Computed values

chalcopyrite zinc germanium phosphide, (110) plane strained biaxially by +1%
functional: vdW-DF2
V/N: 22 Å³ per atom
experiment: unstrained ZnGeP2 (I-42d): volume 20.05 Å³/atom (diffraction)